Calculated properties

Compound, Space group, Case, Functional, Remark, Atomic volume [Å^3/atom], observed
C11H20N2O3, P1, -, rVV10, -, 8.2, "volume = 8.64 Å³/atom (298 K, diffraction)"
Pt3HfSe5Te3, P3m1, -, r2SCAN+rVV10, -, 23.7, -
Pt2Hf2VS10, P-3m1, -, MACE-MPA-0+D3(BJ) (machine-learned potential), -, 19.1, -
Sn5Ge10Pb, P3m1, -1% biaxial strain in the (0001) plane, PET-OMat-S (machine-learned potential), -, 28.6, -
Sc3Ni2Cu, P-3m1, -1.6% biaxial strain in the (0001) plane, HISS, -, 15.9, -
SnAu2Mn, Fm-3m, uniaxial [111] strain of +1.5%, PBEsol, -, 18.0, -
RuTa7, I4/mmm, -, vdW-DF-cx, -, 17.1, -
Ni5AgCo2, P2, -, PBEsol, -, 11.2, -
MnAgCuCa2O2S2, I-4m2, -, r2SCAN, -, 15.6, -
LaRbS2, R-3m, -, PET-OMAD-S (machine-learned potential), -, 29.7, "volume = 30.54 Å³/atom (293 K, diffraction)"
FeSbSe, P2_1/c, (001) in-plane biaxial strain of +2.4%, PBEsol, -, 18.1, -
NiGe, C2/m, +1.5% biaxial strain in the (001) plane, PBEsol, -, 13.4, unstrained NiGe (Pnma): volume = 13.40 Å³/atom (diffraction)
AgCuSc2O4, C2/m, at 3 gigapascals, PET-MAD-S 1.6 (machine-learned potential), -, 12.9, -
VZnCu2S4, I-42m, -, PBEsol, doubtful: it relaxed to a cell whose proportions differ from the given one's by over 8%, 17.9, -
CuAgSbO3, Pc, at 10 GPa, PBEsol, -, 11.9, -
AlScBa3O6, Cmcm, -, rigid-ion Morse (force field), -, 15.7, -